DFT results

compound & space group & case & theory & remark & ω$_{max}$(Γ) [1/cm] & experiment \\
\hline
RbIn$_{2}$ & Imma & - & PBEsol & without LO-TO splitting & 119 & - \\
HfZr$_{3}$Nb$_{2}$N$_{6}$ & P-6m2 & - & HSE06 & without LO-TO splitting & 670 & - \\
AlBN$_{2}$ & Pm & ε_[100] = +2%, uniaxial & LDA & without LO-TO splitting & 1402 & - \\
BaYPd$_{2}$Ga$_{2}$ & P-3m1 & - & HSE06 & without LO-TO splitting & 189 & - \\
SrHfF6 & Fm-3m & started as R-3 & PBEsol & without LO-TO splitting & 620 & - \\
Ba$_{2}$CdTe$_{2}$F$_{2}$ & P-4m2 & - & HSE06 & without LO-TO splitting & 251 & - \\
MoSi2-type Ti$_{2}$Pd & I4/mmm & ε = -2.25% along [100], all other strain components zero & EAM (force field) & without LO-TO splitting & 264 & - \\
LaCoSn$_{5}$ & P4/mmm & - & PET-OMat-S (machine-learned potential) & without LO-TO splitting & 163 & - \\
TaNb$_{4}$Mo & Cmmm & ε_[100] = -2%, uniaxial & PET-OMAD-S (machine-learned potential) & without LO-TO splitting & 228 & - \\
Hg5Se4Te & R3m & +1.2% uniaxial strain along [0001] & PBEsol & without LO-TO splitting & 172 & - \\
trigonal Se & - & ε_[1-100] = -0.75%, uniaxial & optB88-vdW & doubtful: it relaxed to a cell whose proportions differ from the given one's by over 8%; without LO-TO splitting & 199 & unstrained Se (P3221): highest zone-centre phonon 237 cm⁻¹ (Raman-active A1 mode) \\
Be$_{2}$Zn$_{3}$CdSe$_{2}$Te$_{4}$ & C2 & - & PBEsol & without LO-TO splitting & 467 & - \\